- CdTe$_2$ (#205): rSCAN ΔE$_f$ -0.30 eV per atom
- InAl$_3$NAs$_3$ (#8): PBE calculated density 4.183 g/cm³, mean NN distance 2.302 Å, unit cell dimension a 6.756 Å, b lattice parameter 3.949 Å, cell parameter along the c axis 25.96 Å, lattice parameter β (conventional cell) 94.98 deg
- LiInO$_2$ (#166): PBE+D3(BJ) calculated lowest direct bandgap 2.387 eV
- ZrO2 (P42/nmc), -1.5% uniaxial strain along [001]: PET-OMat-S (machine-learned potential) (remark: without LO-TO splitting) maximum zone-center phonon frequency (no LO-TO splitting) 632 cm-1; vs measured: unstrained ZrO2 (tetragonal, P42/nmc): highest zone-centre phonon 648 cm⁻¹ (powder, Raman spectroscopy)
- Ba$_6$IrMn$_5$O$_{18}$ (#156): r2SCAN highest spin moment of any atom 3.630 Bohr magnetons
- LaTa$_3$O$_9$ (#12), +1% uniaxial strain along [010]: PBEsol (remark: doubtful) directional harmonic mean hole mass ⟨1/m$_h$*⟩⁻¹ 1.625 m_0
- beta-tridymite SiO2 (P63/mmc), +0.8% biaxial strain in the (10-10) plane: r2SCAN V/N 17.0 A^3/atom; vs measured: unstrained SiO2 (P63/mmc): volume 15.23 Å³/atom (diffraction)
- NaHSO$_4$ (#14): HSE06@PBE calculated lowest direct bandgap 7.798 eV
- ordered W$_{0.5}$Mo$_{0.5}$S$_2$ (#187), at 4 GPa: PBE+D3(BJ) min. optical phonon freq. at Γ (imag. as negative) 44.55 cm-1, ⟨ε$_∞$⟩ 13.09, zero-frequency electronic refractive index (directional average) 3.619
- CuPt-type GaSb$_{0.5}$As$_{0.5}$: PET-MAD-S 1.6 (machine-learned potential) V/N 26.1 A^3/atom
- rock-salt HfB (Fm-3m): MACE-MPA-0 (machine-learned potential) (remark: without LO-TO splitting) maximum zone-center phonon frequency (no LO-TO splitting) 234 cm-1
- FeCoB$_2$ (#31), +3.6% shear strain between [001] and [100]: PBE electronic density of states near the Fermi level (within about 0.2 eV) 0.601 states/eV per atom, spin polarisation near the Fermi level -65.83 %, highest spin moment of any atom 1.250 Bohr magnetons, elastic strain energy 6.089 meV/atom, σ$_{shear}$ 6.903 GPa
- L12 Fe3Ga (Pm-3m), spins ferromagnetic: LDA electronic density of states near the Fermi level (within about 0.4 eV) 0.757 states/eV per atom, spin polarisation near the Fermi level -15.63 %, highest spin moment of any atom 2.222 Bohr magnetons; vs measured: Fe3Ga (Fm-3m): ordered moment 2.5 μB (for Fe)
- WMoTe4 (P-6m2): LDA calculated VBM–CBM gap 0.62 eV
- NbTaCs2S6 (Fm-3m): PET-MAD-S 1.6+D3(BJ) (machine-learned potential) compression modulus 83 GPa
- cubic SrTiO$_3$, -2% uniaxial strain along [110]: rigid-ion Morse (force field) elastic strain energy 4.010 meV/atom, longitudinal stress in uniaxial tension (+) or compression (−) -5.391 GPa